Calculated properties

1. BiAgCs2Br6 double perovskite, +1% biaxial strain in the (001) plane: DFT (PBEsol) (remark: without LO-TO splitting) highest zone-center phonon 172 cm⁻¹; vs experiment: unstrained BiAgCs2Br6 (Fm-3m): highest zone-centre phonon = 175 cm⁻¹ (single crystal, Raman spectroscopy at 532 nm)
2. HfSi2GeO8 (No. 35): r2SCAN meta-GGA electron effective mass 0.48 electron masses
3. Rb2SeCl6 (No. 225): DFT (PBEsol) volume 27.6 Å³ per atom; vs experiment: volume = 27.59 Å³/atom (diffraction)
4. In4BPAs4 (Imm2): GFN1-xTB (tight binding) (remark: without LO-TO splitting) highest zone-center phonon 498 cm⁻¹